Computed values

crystal	symmetry	system	experimental value	method	remark	result
tetragonal Sc2Al intermetallic	I4/mmm	spin-paired calculation	-	r2SCAN meta-GGA	-	V/N 21 Å3/atom
CdSiP2	I-42d	-	bulk modulus 97 GPa (chalcopyrite)	r²SCAN+rVV10	-	bulk modulus B 86 GPa
Li2MgIr	F-43m	-	-	GGA-PBE	-	formation energy from the elements -0.1 eV/atom
orthorhombic Ho3HgN (holmium mercury nitride)	Cmcm	-	-	r2SCAN meta-GGA	4f moments left out	largest local moment 0.09 μ_B; magnetisation μ0M 0.08 T; Fermi-level spin polarization magnitude 33 %; lowest energy among non-FM spin configurations, referenced to FM 34 meV per magnetic atom
orthorhombic PdAuPb intermetallic	Pnma	-	-	r2SCAN meta-GGA	-	V/N 20 Å3/atom
hexagonal Y3Hg2Ga4 intermetallic	P-62m	-	-	r2SCAN meta-GGA	-	modulus of rigidity (G) 46 GPa; Young's modulus (Y) 115 GPa
Na3TaS4	I-43m	-	-	r²SCAN+rVV10	-	ρ 3.52 g cm⁻³; energy above the convex hull of competing phases 32 meV per atom; atomization energy per atom 4.31 eV/atom
wurtzite boron monophosphide	-	-	BP (cubic, F-43m): formation enthalpy -115.5 kJ/mol, or -0.5985 eV/atom (298 K)	r2SCAN meta-GGA	-	formation energy from the elements -0.5 eV/atom
orthorhombic KPd4F4 (potassium palladium fluoride)	Cmmm	-	-	r2SCAN meta-GGA	the magnetic order is undecided	net spin moment 0.4 μ_B/atom
rhombohedral MgWF6 (magnesium tungsten fluoride)	R-3	-	-	r²SCAN+U	-	ρ 5.00 g cm⁻³; energy above the convex hull of competing phases -46 meV per atom
rhombohedral thallic fluoride	R-3c	-	TlF3 (Pnma): volume 12.40 Å³/atom (diffraction)	r²SCAN+rVV10	-	V/N 15 Å3/atom
cubic perovskite barium lithium hydride	-	-	-	r2SCAN meta-GGA	-	V/N 13 Å3/atom
monoclinic La2Ir2Zn intermetallic	C2/c	-	-	r2SCAN meta-GGA	-	modulus of rigidity (G) 31 GPa; Young's modulus (Y) 85 GPa
hexagonal Mg3TeS2	P61	-	-	r2SCAN meta-GGA	-	net spin moment 0.0 μ_B/atom
tetragonal Rh2CrGe (rhodium chromium germanide)	I4/mmm	-	-	r2SCAN meta-GGA	-	largest local moment 2.85 μ_B; magnetisation μ0M 0.00 T; Fermi-level spin polarization magnitude 0.0 %; lowest energy among non-FM spin configurations, referenced to FM -193 meV per magnetic atom
cubic Co2TaSn intermetallic	Fm-3m	-	-	r2SCAN meta-GGA	-	ρ 11.93 g cm⁻³; energy above the convex hull of competing phases 88 meV per atom; atomization energy per atom 5.27 eV/atom; total DOS at the Fermi energy 0.25 per eV per atom